compound & symmetry & case & functional & remark & result & measured \\
\hline
zirconium tetrachloride & P2/c & pressurized to 1.5 GPa & LDA & - & calculated energy gap 3.23 eV & - \\
ordered Zr₀.₅Hf₀.₅O₂ & I4₁/a & - & HSE06@PBE & - & calculated energy gap 6.28 eV & - \\
ordered W₀.₅Mo₀.₅ & Cmmm & - & PBE & doubtful & ⟨v_F⟩ 7.988 10⁵ m/s & - \\
germanium dioxide & P4₃2₁2 & - & PBE & - & static ε_r 5.7 & GeO2 (P42/mnm): static permittivity = 14.5 (single crystal, in the basal plane, infrared reflectance) \\
Al4As3Sb & Amm2 & - & PBE & - & bulk elastic modulus 62 GPa & - \\
aluminum tantalate & P4̄m2 & - & LDA & doubtful & hole effective mass (harmonic mean over directions) 1.002 mₑ & - \\
gallium phosphide & F4̄3m & at the lattice parameters of InP & LAK & - & bulk elastic modulus 26 GPa & unstrained GaP (zincblende, F-43m): bulk modulus = 88.7 GPa \\
rock-salt HfC & Fm-3m & +1% uniaxial strain along [001] & TPSS & - & volume per atom 12.6 Å^3/atom & - \\
PbS2O5 & P21/c & - & PBEsol & doubtful & electron band mass 1.57 mₑ & - \\
CoGeNi₃Si₃ & Pm & - & LDA & - & enthalpy of formation -0.57 eV per atom & - \\
ordered Mo₀.₂₅W₀.₇₅S₂ & Imm2 & +0.8% equibiaxial strain in (001) & PBE+D3(BJ) & - & cell length a 3.178 angstrom; b lattice parameter 24.42 angstrom; lattice parameter c 5.450 angstrom; density ρ 7.099 g/cm³; mean distance to the closest neighbouring atom 2.403 angstrom; shortest Mo–neighbor distance in the first coordination shell 2.405 angstrom & - \\
FeNa₄O₃ & Cc & - & HSE06 & - & net spin moment 0.50 μ_B/atom & - \\
KLaO₆Sn₂ & P4/mmm & +1% equibiaxial strain in (110) & LDA & - & volume per atom 13.2 Å^3/atom & - \\
GeSc₂Se₂Te₂ & - & two-dimensional crystal & HSE06 & - & calculated energy gap 0.00 eV & - \\
Zn2SSe & P3m1 & - & r2SCAN & - & enthalpy of formation -0.90 eV per atom & - \\
Fe3CoPt8 & P2/m & - & r2SCAN & not the ground state & net spin moment 1.28 μ_B/atom & - \\
Al₂B₃NP₄ & Cm & - & PET-OMAD-S (machine-learned potential) & without LO-TO splitting & highest-frequency Γ mode without LO–TO splitting 1948 cm-1 & - \\
hcp niobium & P6₃/mmc & - & PBEsol & - & density ρ 8.589 g/cm³; mean distance to the closest neighbouring atom 2.829 angstrom; cell length a 2.829 angstrom; lattice parameter c 5.185 angstrom; mean bond length between the Nb site and its 12 nearest neighbours 2.946 angstrom & Nb (Im-3m): density = 8.55 g/cm³ (annealed sheet) \\
Co3Ni3Cd2N2 & P4mm & - & r2SCAN & doubtful: it includes the strain energy of another functional's geometry & enthalpy of formation -0.02 eV per atom & - \\
Fe₆MnPt & Cmmm & pressurized to 3 GPa & PW91 & - & DOS near E_F (about ±0.2 eV) 0.895 states/eV per atom; spin polarization near E_F 15.91 %; largest atomic spin magnetic moment 2.584 μ_B & - \\
Eu₂OTe & R3̄m & +2.4% uniaxial deformation along [112̄0] & PBE & - & net spin moment 3.50 μ_B/atom & - \\
Ag₃Li₃Sn₂ & Pmm2 & -2% equibiaxial strain in (001) & PBE & - & calculated energy gap 0.00 eV & - \\
D022 tantalum trialuminide & - & - & PBE & without LO-TO splitting & highest-frequency Γ mode without LO–TO splitting 345 cm-1 & - \\
FeMn & P4/mmm & - & PBEsol & doubtful & frequency of the lowest Γ-point optical mode (negative values denote imaginary frequencies) 163.6 cm-1 & - \\